cubic Mo4Cr3WMn4In4 [P-43m, No. 215]
functional: AM05
density of states within about 0.4 eV of the Fermi level: 0.963 states/eV per atom
spin polarisation near the Fermi level: -36.89 %
largest spin moment on one atom: 1.422 μB

2H-WSe2 [P6_3/mmc, No. 194]
functional: DFT (PBEsol)
hole mass (harmonic mean over directions): 0.887 m_e
expt.: WSe2 (1H monolayer, P63/mmc): hole mass = 0.4 m_e (monolayer, doped, scanning SET compressibility)

triclinic C5H13N3O3 [P-1, No. 2], (001) plane strained biaxially by +1%
functional: r2SCAN+rVV10
energy relative to the unstrained cell: 0.270 meV/atom
mean in-plane stress, positive in tension: 0.512 GPa

orthorhombic Ge2N2O [Cmc2_1, No. 36], +2.25% [100]/[010] shear strain
functional: HSE06+BSE
refractive index at 589 nm with excitons: 2.086
expt.: Ge2N2O (phase not stated): refractive index = 1.8 (film, GeO2 layer nitrided by long ammonia anneal)

orthorhombic ZrS3 [Cmcm, No. 63], uniaxially strained by +1.5% along [001]
functional: MN12-SX
theoretical band gap: 2.09 eV
expt.: unstrained ZrS3 (P21/m): band gap = 1.91 eV

Ca2AgPd3Al4 [P-4m2], on the lattice of Sr2AgPd3Al4
functional: r2SCAN meta-GGA
mean distance to the nearest neighbour: 2.704 Å
mean distance from the Ca site to its 18 nearest neighbours: 3.444 Å

HfRu3C [Pm-3m], +1.6% biaxial strain in the (110) plane
functional: OFR2
density of states within about 0.2 eV of the Fermi level: 0.298 states/eV per atom
energy relative to the unstrained cell: 11.23 meV/atom
mean in-plane stress, positive in tension: 8.456 GPa

monoclinic Pd3PtNi6 [Cm, No. 8], Cm-type order, 41% pairs of dissimilar atoms
functional: PET-OMat-S (machine-learned potential)
bulk modulus: 189 GPa

tetragonal Co4Pt5Zn [P4/mmm, No. 123]
functional: DFT (PBEsol)
lattice constant a: 2.684 Å
lattice constant c: 18.24 Å
density: 16.14 g/cm³
mean distance to the nearest neighbour: 2.621 Å

monoclinic SnTeS4 [P2/m, No. 10]
functional: DFT-LDA
theoretical band gap: 0.58 eV

orthorhombic CeAuOS [Cmme, No. 67]
functional: PET-OMat-S (machine-learned potential)
volume: 18.8 Å³ per atom

trigonal Sn5Ge3Pb4 [P3m1, No. 156]
functional: MACE-MPA-0 (machine-learned potential)
formation energy: 0.15 eV per atom

cubic Pd3Al [Fm-3m, No. 225]
functional: MEAM (force field)
remark: without LO-TO splitting
highest zone-center phonon frequency: 239 cm⁻¹

monoclinic MgSbTe2I [C2/m, No. 12]
functional: DFT-LDA
remark: doubtful: it includes the strain energy of another functional's geometry
formation energy: -0.60 eV per atom

trigonal Y2ZrP3 [P-3m1, No. 164]
functional: WC
theoretical band gap: 0.00 eV

high-pressure clinoenstatite (MgSiO3)
functional: r2SCAN+rVV10
remark: doubtful: it includes the strain energy of another functional's geometry
formation energy: -3.16 eV per atom
expt.: MgSiO3 (enstatite, Pbca): formation enthalpy = -1549 kJ/mol (298 K)

orthorhombic Sc2BiSe [Pmmn, No. 59]
functional: TPSS
remark: doubtful: it includes the strain energy of another functional's geometry
formation energy: -1.17 eV per atom

orthorhombic WO3 [Pbcn, No. 60], uniaxially strained by +2.4% along [001]
functional: DFT (PBEsol)
remark: doubtful
hole mass (harmonic mean over directions): 1.748 m_e

trigonal Li3ScAs2 [P-3m1, No. 164]
functional: vdW-DF-cx
theoretical band gap: 0.00 eV

orthorhombic HfIrSi [Pnma, No. 62]
functional: vdW-DF2
formation energy: -0.85 eV per atom

orthorhombic RuFeNi4 [Pmmm, No. 47]
functional: SevenNet-0 (machine-learned potential)
lowest optical phonon at the zone centre (negative if imaginary): 66.18 cm⁻¹

orthorhombic Na2SnCl4 [Cmmm, No. 65]
functional: DFT (PBEsol)
transverse speed of sound in a polycrystal: 1.776 km/s
elastic Debye temperature: 197.4 K

trigonal Ba3SrZn3H14 [P31m, No. 157]
functional: r2SCAN meta-GGA
density: 4.134 g/cm³
mean distance to the nearest neighbour: 1.978 Å
lattice constant a: 7.021 Å
lattice constant c: 6.679 Å
mean distance from the H site to its first shell of neighbours: 2.151 Å

RhCoNi2Ag2 [Cm]
functional: MACE-MPA-0 (machine-learned potential)
lowest optical phonon at the zone centre (negative if imaginary): 72.99 cm⁻¹